{"formula": "SrPtPb", "sg": "P213", "xc": "PBEsol", "formation energy from the elements [eV per atom]": -0.55}
{"formula": "BaGaO3", "sg": "Pm-3m", "xc": "LDA", "bulk modulus K [GPa]": 153}
{"formula": "CrNi3As2", "sg": "Ibam", "xc": "r2SCAN", "magnetic moment [μB/atom]": 0.44}
{"formula": "LaRuSbO6", "sg": "P312", "xc": "PBEsol+DMFT", "highest long-lived on-site d-electron moment in the paramagnetic (PM) phase [μ_B]": 1.729, "largest instantaneous d-shell magnetic moment [μ_B]": 2.075}
{"formula": "Mg2Ge3", "sg": "C2/m", "xc": "HSE06", "formation energy from the elements [eV per atom]": 0.08}
{"formula": "KCN", "sg": "Cc", "case": "at 1.5 GPa", "xc": "HSE06+BSE", "median photon energy of the optical transitions [eV]": 9.902}
{"formula": "uranium arsenide (UAs)", "sg": "Fm-3m", "xc": "r2SCAN", "V/N [Å³ per atom]": 26.3, "lab value": "volume 23.96 Å³/atom (diffraction)"}
{"formula": "AuBiOSe", "sg": "P4/nmm", "xc": "SevenNet-l3i5 (machine-learned potential)", "formation energy from the elements [eV per atom]": -0.47}
{"formula": "WInO4", "sg": "P-3m1", "xc": "PET-OMat-S (machine-learned potential)", "Hill shear modulus [GPa]": 13.58, "E_VRH [GPa]": 35.40, "C11 [GPa]": 78.54, "C12 [GPa]": 39.15, "C13 [GPa]": 14.08, "C33 [GPa]": 27.73}
{"formula": "Sn4Zn4SeSTe6", "sg": "P-1", "xc": "r2SCAN", "density of states N(E) averaged over approximately E_F ± 0.4 eV [states/eV per atom]": 0.237}
{"formula": "NiSeO4", "sg": "Cmcm", "xc": "HSE06", "remark": "not the ground state", "formation energy from the elements [eV per atom]": -0.95}
{"formula": "Mg2Hg3ZnS6", "sg": "P3m1", "case": "at 0.5 GPa", "xc": "mBJ", "conduction-band effective mass [m0]": 0.24}
{"formula": "Ga4Al3NAs6", "sg": "R3m", "xc": "SevenNet-l3i5+D3(BJ) (machine-learned potential)", "remark": "without LO-TO splitting", "highest-frequency Γ mode without LO–TO splitting [cm-1]": 497}
{"formula": "V3Pd7", "sg": "C2/m", "case": "AFM stacking of FM (010) layers", "xc": "r2SCAN", "density ρ [g/cm^3]": 10.18, "average nearest-neighbor distance [Å]": 2.702}
{"formula": "CaMn2Sb2", "sg": "P-3m1", "case": "+2% biaxial strain in the (0001) plane", "xc": "LDA (VWN)", "remark": "not the ground state", "density of states N(E) averaged over approximately E_F ± 0.2 eV [states/eV per atom]": 1.173, "spin polarisation of the electronic states near the Fermi level [%]": -43.60, "maximum local spin moment [μ_B]": 2.828, "lab value": "unstrained CaMn2Sb2 (P-3m1): ordered moment 3.46 μB (for Mn, neutron diffraction)"}
{"formula": "TaCo4Si5", "sg": "P4/mmm", "xc": "HISS", "V/N [Å³ per atom]": 11.0}
{"formula": "YbPt", "sg": "Pm-3m", "case": "(111) plane strained biaxially by +1.2%", "xc": "HSE06", "strain energy E_s [meV/atom]": 2.770, "average in-plane stress (tensile positive) [GPa]": 1.654}
{"formula": "carbon disulphide (CS2)", "sg": "Pbcn", "xc": "GW (G₀W₀@HSE06)", "calculated smallest valence-to-conduction band gap at the same k-point [eV]": 6.273}
{"formula": "SrFe2Se6", "sg": "P-31m", "case": "under 1 GPa pressure", "xc": "MS0", "V/N [Å³ per atom]": 23.2}
{"formula": "MnPt2Sb", "sg": "I4/mmm", "xc": "PBEsol+DMFT", "highest long-lived on-site d-electron moment in the paramagnetic (PM) phase [μ_B]": 3.680, "largest instantaneous d-shell magnetic moment [μ_B]": 3.801}
{"formula": "Sc5NbRu8In2", "sg": "P2/m", "xc": "MACE-MPA-0 (machine-learned potential)", "remark": "without LO-TO splitting", "highest-frequency Γ mode without LO–TO splitting [cm-1]": 239}
{"formula": "tetragonal perovskite potassium niobium oxide", "case": "(110) plane strained biaxially by -1%", "xc": "HSE06", "a-axis lattice constant [Å]": 3.948, "c-axis lattice parameter [Å]": 4.092, "density ρ [g/cm^3]": 4.686, "average nearest-neighbor distance [Å]": 2.078, "minimum first-shell coordination distance d_min of Nb [Å]": 1.830, "maximum first-shell bond length around niobium [Å]": 2.262, "lab value": "unstrained KNbO3 (Amm2): density 4.63 g/cm³ (single crystal); unstrained KNbO3 (tetragonal, P4mm): a = 3.997, c = 4.064 Å (phase above 224 C)"}
{"formula": "pyrochlore-type scandium disilicate", "case": "under +2.25% shear between [001] and [110]", "xc": "rigid-ion Morse (force field)", "strain energy E_s [meV/atom]": 0.286, "shear stress τ [GPa]": 0.474}
{"formula": "C4H5N3Se", "sg": "P-1", "case": "under 3 GPa pressure", "xc": "HSE06+D3", "V/N [Å³ per atom]": 9.6}